DFT results

[r²SCAN] CsCl-type LaZn in Pm-3m: ΔHf = -0.33 eV/atom; vs expt.: formation enthalpy = -0.3109 eV/atom (powder, 298 K, solution calorimetry in liquid tin)
[r²SCAN] tetragonal Mn9O8Cl2 in P-4m2 (remark: the magnetic order is undecided): magnetization M = 0.26 μB/atom
[r2SCAN+rVV10] monoclinic Cs2NaVO4 in P21/m: ΔHf = -2.43 eV/atom
[r2SCAN+rVV10] cubic LiAg3TiSe4 in P-43m: calculated energy band gap = 1.43 eV
[a Pourbaix diagram (r2SCAN+U, with tabulated energies of ions and oxides)] orthorhombic Cs2CoO3 in Cmcm, pH: 14: thermodynamic driving force for aqueous decomposition at pH 14 and a potential of 1.6 V = 0.41 eV/atom, atomic fraction lost to dissolution or gas evolution at pH 14 and 1.6 V (excluding O and H) = 67 %, Pilling–Bedworth ratio for the O-containing solids formed at pH 14 and 1.6 V = 0.2
[PBEsol] monoclinic LiCaC2N in Cm: ΔHf = -0.45 eV/atom
[PBE] rhombohedral DySCl in R-3m: volume = 29.0 Å³ per atom
[PBE] BaZnS2 in Pnma: ρ = 4.38 g/cm^3, formation energy ΔEcp relative to the most competing phases = 33 meV per atom, energy of cohesion = 3.73 eV/atom
[PBE] MgZrAu2 in Fm-3m: ρ = 11.08 g/cm^3, formation energy ΔEcp relative to the most competing phases = -36 meV per atom, energy of cohesion = 4.07 eV/atom, Fermi-level density of states = 0.49 per eV per atom
[PBE0] monoclinic AlO(OH) (aluminum oxyhydroxide) in Cm: calculated lowest direct bandgap = 8.59 eV, ρ = 3.44 g/cm^3; vs expt.: AlO(OH) (diaspore, Pnma): density = 3.4 g/cm³ (specific gravity)
[r²SCAN] trigonal ZnGaON in P3m1: volume = 11.6 Å³ per atom
[r²SCAN] hexagonal Mn2SiB2 in P63/mmc: ρ = 5.51 g/cm^3, formation energy ΔEcp relative to the most competing phases = 174 meV per atom, energy of cohesion = 4.90 eV/atom, Fermi-level density of states = 0.41 per eV per atom
[r²SCAN] orthorhombic LiV3N4 in Pnnm: magnetization M = 0.00 μB/atom
[PBE] rhombohedral Rb4EuSi2Te6 in R3: ρ = 4.15 g/cm^3, formation energy ΔEcp relative to the most competing phases = 4 meV per atom, energy of cohesion = 3.07 eV/atom
[r²SCAN] orthorhombic LaNi in Cmcm: ΔHf = -0.26 eV/atom; vs expt.: formation enthalpy = -49.6 kJ/mol (298 K, high temperature calorimetry)
[r2SCAN+rVV10] tetragonal NaLiCl2 in P-4n2: volume = 20.3 Å³ per atom
[r²SCAN] tetragonal SrMnRuAs2 in P4/nmm: ΔHf = -0.84 eV/atom
[r2SCANh] rhombohedral Be3B14 in R3m: ΔHf = 0.01 eV/atom
[r²SCAN] rhombohedral Ni5Al3 in R-3m: volume = 11.3 Å³ per atom
[r²SCAN] cubic Cs7NaSi8 in Pa-3: calculated energy band gap = 1.90 eV
[r²SCAN] tetragonal EuCdBi2 in I4/mmm: magnetization M = 0.00 μB/atom
[r2SCAN+rVV10] orthorhombic CrP2 (chromium diphosphide) in Pnnm: ΔHf = -0.43 eV/atom
[r2SCAN+U] monoclinic AuVF7 in Cm: volume = 15.2 Å³ per atom
[PBE] CaFe2Si2 in I4/mmm: ΔHf = -0.45 eV/atom